Relaxed structures from a DFT study of Ti on Bi's site in Bi2Se3 (R-3m)

They can include metastable forms and reference structures, such as a clean host or a free molecule. Learned potentials proposed many of the starting structures, and made any amorphous part.

A periodic cell (Bi19Se30Ti, charge +1), relaxed in r2SCAN+rVV10:
50
Lattice="-10.3616 3.5894 0 -4.1447 -4.7858 -9.76 -6.217 -5.9823 9.76" pbc="T T T"
Se -4.17 -4.789 -9.735
Bi -12.413 -2.384 -7.79
Bi -8.288 -2.418 -7.811
Se -14.513 -3.576 -6.269
Se -10.348 -3.625 -6.264
Se -6.229 -3.622 -6.268
Se -12.405 0.036 -6.253
Se -16.599 -4.798 -3.491
Se -12.457 -4.792 -3.465
Se -8.283 -4.8 -3.469
Se -14.501 -1.215 -3.492
Se -6.218 -1.191 -3.468
Se -10.331 -1.23 -3.443
Bi -18.659 -5.965 -1.921
Bi -14.523 -5.987 -1.924
Bi -10.365 -5.992 -1.906
Bi -6.223 -5.995 -1.939
Bi -12.449 -2.406 -1.926
Bi -8.298 -2.4 -1.915
Bi -4.14 -2.389 -1.948
Bi -10.356 1.221 -1.915
Se -16.588 -7.155 0.025
Se -12.442 -7.159 0.019
Se -8.3 -7.196 0.006
Se -10.336 -3.592 0.022
Se -8.297 -0.013 0.044
Se -4.16 0 -0.003
Se -6.018 -3.703 0.126
Se -14.506 -3.37 0.137
Se -12.63 -0.104 0.121
Ti -14.51 -1.191 1.745
Bi -16.548 -4.764 1.935
Bi -12.461 -4.767 1.933
Bi -8.271 -4.77 1.922
Bi -10.4 -1.186 1.93
Bi -6.218 -1.241 1.919
Bi -2.067 -1.235 1.914
Bi -10.36 -8.368 1.974
Se -5.935 -5.817 3.248
Se -4.144 -2.718 3.24
Se -12.717 -2.233 3.252
Se -14.496 -5.975 3.494
Se -10.354 -5.937 3.496
Se -8.319 -2.385 3.477
Se -8.267 -7.177 6.277
Se -14.561 -3.62 6.287
Se -6.23 -3.592 6.282
Se -10.401 -3.542 6.286
Bi -8.296 -4.768 7.846
Bi -12.449 -4.785 7.856

A periodic cell (Bi19Se30Ti, atomic moments summing to 0.9 μB), relaxed in r2SCAN+rVV10 with forces of up to 0.16 eV/Å left:
50
Lattice="-10.3616 3.5894 0 -4.1447 -4.7858 -9.76 -6.217 -5.9823 9.76" pbc="T T T"
Bi -12.426 -2.387 -7.804
Bi -8.294 -2.391 -7.811
Se -14.514 -3.577 -6.274
Se -10.354 -3.603 -6.275
Se -6.24 -3.588 -6.267
Se -12.424 0.034 -6.259
Se -16.596 -4.792 -3.471
Se -12.462 -4.796 -3.455
Se -8.298 -4.803 -3.458
Se -14.507 -1.213 -3.478
Se -6.217 -1.191 -3.455
Se -10.319 -1.215 -3.441
Bi -18.678 -5.974 -1.907
Bi -14.531 -5.986 -1.926
Bi -10.376 -5.983 -1.903
Bi -6.225 -5.99 -1.93
Bi -12.452 -2.397 -1.906
Bi -8.296 -2.389 -1.915
Bi -4.141 -2.383 -1.941
Bi -10.354 1.217 -1.909
Se -10.374 -10.755 0.005
Se -16.594 -7.172 0.012
Se -12.442 -7.163 0.017
Se -8.302 -7.189 0.003
Se -10.344 -3.583 0.014
Se -8.304 -0.009 0.026
Se -4.166 0.003 0
Se -6.054 -3.674 0.104
Se -14.501 -3.424 0.091
Se -12.581 -0.066 0.093
Ti -14.515 -1.191 1.709
Bi -12.467 -4.741 1.932
Bi -6.198 -1.254 1.945
Bi -10.416 -1.189 1.927
Bi -10.372 -8.364 1.973
Bi -8.246 -4.78 1.953
Bi -16.558 -4.727 1.962
Bi -2.104 -1.24 1.95
Se -5.982 -5.837 3.283
Se -4.146 -2.64 3.273
Se -12.685 -2.246 3.265
Se -14.496 -5.956 3.494
Se -10.355 -5.94 3.485
Se -8.314 -2.387 3.478
Se -8.274 -7.169 6.289
Se -14.554 -3.611 6.296
Se -10.403 -3.554 6.298
Se -6.235 -3.588 6.295
Bi -12.456 -4.773 7.873
Bi -8.293 -4.768 7.851

A periodic cell (Bi37Se57Ti, charge +1), relaxed in r2SCAN+rVV10:
95
Lattice="-4.1447 9.5717 -9.76 -14.5063 3.5894 0 -4.1447 11.9646 9.76" pbc="T T T"
Se -4.152 9.576 -9.755
Bi -16.579 11.959 -7.818
Bi -12.439 11.966 -7.813
Bi -8.295 11.952 -7.813
Se -4.142 7.171 -6.264
Se -14.51 10.758 -6.266
Se -10.367 10.757 -6.262
Se -6.217 10.758 -6.262
Se -16.573 14.358 -6.264
Se -12.404 14.376 -6.268
Se -8.288 14.358 -6.272
Se -10.361 5.979 -3.486
Se -6.209 5.989 -3.476
Se -16.579 9.572 -3.481
Se -12.425 9.563 -3.478
Se -8.276 9.566 -3.476
Se -4.136 9.565 -3.499
Se -10.314 13.13 -3.451
Se -6.213 13.147 -3.479
Se -14.491 13.152 -3.475
Se -16.573 16.74 -3.486
Se -12.45 16.725 -3.46
Se -8.31 16.746 -3.484
Bi -12.432 4.779 -1.932
Bi -8.299 4.787 -1.918
Bi -4.143 4.782 -1.928
Bi -14.494 8.362 -1.928
Bi -10.358 8.359 -1.916
Bi -6.213 8.37 -1.943
Bi -12.429 11.937 -1.9
Bi -16.568 11.956 -1.948
Bi -8.287 11.959 -1.927
Bi -18.645 15.556 -1.949
Bi -14.495 15.556 -1.935
Bi -10.345 15.559 -1.899
Bi -6.216 15.564 -1.926
Bi -8.288 19.146 -1.932
Bi -16.592 19.157 -1.93
Bi -12.435 19.162 -1.917
Se -10.358 3.59 0.007
Se -6.212 3.613 0.023
Se -2.075 3.608 0.02
Se -12.432 7.175 0.006
Se -8.281 7.182 0.006
Se -14.498 10.756 -0.004
Se -10.34 10.756 0.026
Se -12.456 14.341 0.022
Se -8.282 14.333 0.026
Se -18.658 17.944 -0.012
Se -14.533 17.93 0.009
Se -10.367 17.934 0.007
Se -20.733 21.532 -0.001
Se -16.582 21.539 -0.001
Se -12.445 21.527 0.011
Se -4.139 7.404 0.134
Se -6.018 10.652 0.137
Se -16.763 14.246 0.123
Ti -4.156 9.57 1.736
Bi -14.511 5.982 1.947
Bi -10.355 5.984 1.942
Bi -6.191 6.001 1.919
Bi -16.61 9.587 1.919
Bi -8.262 9.577 1.928
Bi -6.216 13.119 1.917
Bi -14.544 13.172 1.915
Bi -16.587 16.713 1.905
Bi -8.288 16.74 1.944
Bi -12.434 16.75 1.947
Bi -18.659 20.319 1.936
Bi -14.52 20.325 1.947
Bi -10.363 20.332 1.943
Bi -12.443 9.57 1.95
Bi -10.384 13.157 1.959
Se -5.948 8.529 3.245
Se -16.858 12.12 3.234
Se -18.652 15.234 3.234
Se -14.533 8.395 3.49
Se -10.334 8.384 3.493
Se -12.48 11.969 3.494
Se -8.288 11.966 3.492
Se -14.523 15.548 3.481
Se -6.212 15.515 3.483
Se -10.367 15.557 3.504
Se -16.598 19.102 3.483
Se -12.439 19.141 3.5
Se -14.527 10.776 6.265
Se -10.362 10.784 6.282
Se -6.231 10.774 6.275
Se -16.593 14.352 6.262
Se -12.436 14.363 6.281
Se -8.291 14.409 6.304
Se -18.656 17.925 6.271
Bi -14.517 13.169 7.827
Bi -6.204 13.159 7.847
Bi -10.378 13.167 7.852

A periodic cell (Bi37Se57Ti, atomic moments summing to 0.9 μB), relaxed in r2SCAN+rVV10:
95
Lattice="-4.1447 9.5717 -9.76 -14.5063 3.5894 0 -4.1447 11.9646 9.76" pbc="T T T"
Se -4.146 9.577 -9.752
Bi -16.577 11.965 -7.817
Bi -12.431 11.978 -7.814
Bi -8.292 11.968 -7.818
Se -4.141 7.174 -6.266
Se -14.505 10.768 -6.266
Se -10.361 10.763 -6.266
Se -6.218 10.768 -6.266
Se -16.574 14.364 -6.264
Se -12.411 14.381 -6.26
Se -8.282 14.37 -6.264
Se -10.355 5.982 -3.481
Se -6.205 5.99 -3.472
Se -16.579 9.571 -3.478
Se -12.426 9.569 -3.48
Se -8.274 9.573 -3.473
Se -4.136 9.571 -3.492
Se -10.311 13.137 -3.454
Se -14.486 13.164 -3.471
Se -6.215 13.157 -3.475
Se -16.565 16.747 -3.479
Se -12.447 16.731 -3.463
Se -8.298 16.753 -3.484
Bi -12.429 4.782 -1.93
Bi -8.287 4.788 -1.915
Bi -4.138 4.79 -1.918
Bi -14.495 8.367 -1.927
Bi -10.355 8.371 -1.916
Bi -6.205 8.379 -1.93
Bi -12.42 11.947 -1.899
Bi -16.564 11.966 -1.935
Bi -8.28 11.963 -1.92
Bi -18.64 15.559 -1.936
Bi -14.49 15.558 -1.928
Bi -10.343 15.553 -1.895
Bi -6.218 15.565 -1.922
Bi -8.292 19.147 -1.934
Bi -16.579 19.154 -1.926
Bi -12.439 19.151 -1.92
Se -10.356 3.591 0.009
Se -6.211 3.599 0.01
Se -2.069 3.599 0.01
Se -12.43 7.177 0.005
Se -8.282 7.183 0.001
Se -14.494 10.76 -0.006
Se -10.348 10.765 0.011
Se -8.288 14.347 0.016
Se -12.435 14.351 0.011
Se -14.513 17.945 0.003
Se -10.362 17.939 0.012
Se -18.651 17.951 -0.005
Se -20.727 21.535 0.007
Se -16.577 21.541 0.006
Se -12.438 21.532 0.013
Se -4.139 7.366 0.102
Se -6.054 10.67 0.105
Se -16.725 14.267 0.092
Ti -4.148 9.574 1.724
Bi -14.51 5.993 1.944
Bi -10.35 5.99 1.948
Bi -6.188 6.03 1.945
Bi -16.607 9.623 1.937
Bi -8.238 9.569 1.949
Bi -6.187 13.101 1.937
Bi -14.559 13.16 1.931
Bi -16.604 16.701 1.927
Bi -12.445 16.742 1.94
Bi -8.286 16.735 1.942
Bi -18.655 20.324 1.942
Bi -14.52 20.323 1.943
Bi -10.362 20.335 1.941
Bi -12.429 9.573 1.953
Bi -10.376 13.149 1.952
Se -5.999 8.501 3.277
Se -16.806 12.104 3.281
Se -18.642 15.284 3.29
Se -14.523 8.399 3.491
Se -10.337 8.377 3.501
Se -12.464 11.963 3.498
Se -8.279 11.963 3.5
Se -14.524 15.543 3.494
Se -6.207 15.519 3.487
Se -10.368 15.552 3.497
Se -16.594 19.112 3.492
Se -12.436 19.14 3.496
Se -14.518 10.775 6.272
Se -10.357 10.782 6.281
Se -6.222 10.77 6.275
Se -16.583 14.354 6.269
Se -12.433 14.36 6.281
Se -8.285 14.404 6.303
Se -18.649 17.93 6.273
Bi -14.512 13.166 7.83
Bi -6.204 13.161 7.847
Bi -10.369 13.173 7.853

A periodic cell (Bi19Se30Ti, charge +1), relaxed in HSE06 with forces of up to 0.11 eV/Å left:
50
Lattice="-10.3616 3.5894 0 -4.1447 -4.7858 -9.76 -6.217 -5.9823 9.76" pbc="T T T"
Bi -12.41 -2.386 -7.812
Bi -8.284 -2.419 -7.828
Se -14.511 -3.575 -6.315
Se -10.35 -3.622 -6.315
Se -6.225 -3.622 -6.314
Se -12.403 0.032 -6.302
Se -14.5 -1.216 -3.451
Se -16.6 -4.792 -3.44
Se -12.461 -4.786 -3.421
Se -8.283 -4.794 -3.421
Se -10.331 -1.234 -3.402
Se -6.216 -1.19 -3.423
Bi -18.664 -5.96 -1.9
Bi -14.525 -5.991 -1.912
Bi -10.368 -5.989 -1.888
Bi -6.228 -5.99 -1.923
Bi -12.451 -2.406 -1.907
Bi -8.306 -2.393 -1.903
Bi -4.146 -2.389 -1.929
Bi -10.355 1.225 -1.9
Se -16.589 -7.154 0.024
Se -12.44 -7.156 0.018
Se -8.3 -7.195 0.003
Se -10.333 -3.594 0.024
Se -8.296 -0.018 0.043
Se -4.162 -0.002 -0.003
Se -0.032 -0.005 0.02
Se -6.007 -3.708 0.134
Se -14.503 -3.356 0.146
Se -12.64 -0.11 0.132
Ti -14.507 -1.191 1.709
Bi -16.542 -4.764 1.919
Bi -12.462 -4.764 1.917
Bi -8.264 -4.768 1.906
Bi -10.404 -1.187 1.911
Bi -6.213 -1.249 1.9
Bi -2.066 -1.242 1.899
Bi -10.357 -8.369 1.956
Se -5.925 -5.815 3.196
Se -4.142 -2.724 3.192
Se -12.721 -2.229 3.202
Se -10.35 -5.939 3.444
Se -8.317 -2.384 3.428
Se -14.493 -5.973 3.45
Se -8.276 -7.183 6.329
Se -14.567 -3.629 6.34
Se -6.237 -3.591 6.335
Se -10.4 -3.54 6.338
Bi -12.45 -4.789 7.883
Bi -8.294 -4.77 7.869

A periodic cell (Bi19Se30Ti, net moment 1 μB), relaxed in HSE06 with forces of up to 0.11 eV/Å left:
50
Lattice="-10.3616 3.5894 0 -4.1447 -4.7858 -9.76 -6.217 -5.9823 9.76" pbc="T T T"
Bi -12.422 -2.387 -7.824
Bi -8.293 -2.395 -7.828
Se -14.515 -3.58 -6.316
Se -10.357 -3.596 -6.311
Se -6.236 -3.598 -6.307
Se -12.418 0.035 -6.305
Se -16.593 -4.791 -3.433
Se -12.462 -4.789 -3.414
Se -8.297 -4.788 -3.417
Se -14.511 -1.206 -3.437
Se -10.33 -1.222 -3.403
Se -6.221 -1.194 -3.419
Bi -18.678 -5.966 -1.886
Bi -14.533 -5.984 -1.907
Bi -10.374 -5.981 -1.884
Bi -6.234 -5.991 -1.914
Bi -12.455 -2.4 -1.886
Bi -8.303 -2.381 -1.897
Bi -4.148 -2.376 -1.922
Bi -10.357 1.219 -1.891
Se -10.373 -10.756 0
Se -16.596 -7.176 0.007
Se -12.443 -7.167 0.012
Se -8.301 -7.189 0.005
Se -10.349 -3.583 0.01
Se -8.312 -0.002 0.02
Se -4.161 0.006 0.001
Se -6.037 -3.678 0.108
Se -14.503 -3.416 0.088
Se -12.587 -0.072 0.09
Ti -14.502 -1.19 1.693
Bi -8.238 -4.78 1.93
Bi -16.552 -4.733 1.933
Bi -12.46 -4.738 1.914
Bi -10.423 -1.199 1.91
Bi -6.198 -1.25 1.923
Bi -2.101 -1.249 1.925
Bi -10.371 -8.363 1.953
Se -4.145 -2.62 3.242
Se -12.679 -2.26 3.244
Se -5.982 -5.858 3.252
Se -10.348 -5.939 3.444
Se -8.309 -2.388 3.438
Se -14.497 -5.951 3.452
Se -8.283 -7.18 6.331
Se -14.558 -3.615 6.345
Se -6.241 -3.586 6.337
Se -10.396 -3.549 6.341
Bi -12.454 -4.775 7.893
Bi -8.295 -4.772 7.872

A periodic cell (Bi19Se30Ti, charge +1), relaxed in DD-RSH-CAM with forces of up to 0.13 eV/Å left:
50
Lattice="-10.3616 3.5894 0 -4.1447 -4.7858 -9.76 -6.217 -5.9823 9.76" pbc="T T T"
Bi -12.41 -2.386 -7.805
Bi -8.284 -2.418 -7.821
Se -14.51 -3.574 -6.298
Se -10.349 -3.621 -6.297
Se -6.226 -3.622 -6.297
Se -12.404 0.033 -6.284
Se -16.601 -4.793 -3.456
Se -14.5 -1.217 -3.467
Se -12.462 -4.787 -3.438
Se -8.282 -4.794 -3.436
Se -10.331 -1.236 -3.418
Se -6.216 -1.189 -3.439
Bi -18.665 -5.961 -1.906
Bi -14.526 -5.99 -1.919
Bi -10.368 -5.989 -1.894
Bi -6.228 -5.991 -1.929
Bi -12.45 -2.406 -1.913
Bi -8.305 -2.393 -1.908
Bi -4.146 -2.388 -1.937
Bi -10.355 1.224 -1.906
Se -16.588 -7.153 0.024
Se -12.44 -7.156 0.018
Se -8.3 -7.196 0.004
Se -10.333 -3.593 0.023
Se -8.297 -0.018 0.043
Se -4.161 -0.002 -0.004
Se -0.031 -0.005 0.02
Se -6.002 -3.71 0.139
Se -12.645 -0.113 0.136
Se -14.503 -3.35 0.152
Ti -14.506 -1.192 1.706
Bi -16.543 -4.763 1.926
Bi -12.461 -4.763 1.924
Bi -8.263 -4.77 1.914
Bi -10.404 -1.187 1.918
Bi -6.212 -1.248 1.908
Bi -2.067 -1.243 1.906
Bi -10.358 -8.369 1.964
Se -5.916 -5.81 3.206
Se -4.142 -2.733 3.201
Se -12.729 -2.224 3.21
Se -8.316 -2.384 3.445
Se -14.493 -5.972 3.467
Se -10.35 -5.938 3.464
Se -8.277 -7.184 6.312
Se -14.568 -3.631 6.323
Se -6.237 -3.591 6.319
Se -10.4 -3.54 6.321
Bi -12.45 -4.787 7.877
Bi -8.295 -4.77 7.863

A periodic cell (Bi19Se30Ti, net moment 1 μB), relaxed in DD-RSH-CAM with forces of up to 0.11 eV/Å left:
50
Lattice="-10.3616 3.5894 0 -4.1447 -4.7858 -9.76 -6.217 -5.9823 9.76" pbc="T T T"
Bi -12.423 -2.387 -7.818
Bi -8.293 -2.394 -7.823
Se -14.515 -3.579 -6.299
Se -10.356 -3.595 -6.295
Se -6.237 -3.597 -6.291
Se -12.419 0.036 -6.288
Se -14.511 -1.207 -3.455
Se -16.594 -4.791 -3.449
Se -12.463 -4.79 -3.431
Se -8.297 -4.789 -3.431
Se -10.33 -1.224 -3.418
Se -6.221 -1.193 -3.434
Bi -18.678 -5.967 -1.892
Bi -14.534 -5.985 -1.914
Bi -10.375 -5.98 -1.889
Bi -6.233 -5.992 -1.92
Bi -12.455 -2.399 -1.891
Bi -8.303 -2.381 -1.903
Bi -4.146 -2.375 -1.929
Bi -10.357 1.22 -1.898
Se -10.373 -10.757 0
Se -16.596 -7.175 0.007
Se -12.444 -7.166 0.013
Se -8.302 -7.188 0.005
Se -10.349 -3.582 0.009
Se -8.311 -0.003 0.02
Se -4.161 0.006 0.001
Se -6.036 -3.678 0.112
Se -14.504 -3.42 0.089
Se -12.583 -0.069 0.089
Ti -14.501 -1.188 1.694
Bi -8.24 -4.781 1.938
Bi -16.553 -4.733 1.939
Bi -12.459 -4.74 1.918
Bi -10.421 -1.198 1.916
Bi -6.197 -1.248 1.929
Bi -2.102 -1.249 1.929
Bi -10.371 -8.363 1.959
Se -5.985 -5.858 3.268
Se -4.145 -2.618 3.261
Se -12.683 -2.258 3.253
Se -14.496 -5.951 3.468
Se -10.35 -5.939 3.464
Se -8.308 -2.388 3.456
Se -8.283 -7.18 6.313
Se -14.557 -3.615 6.328
Se -10.396 -3.552 6.324
Se -6.241 -3.586 6.322
Bi -12.454 -4.774 7.887
Bi -8.296 -4.772 7.865
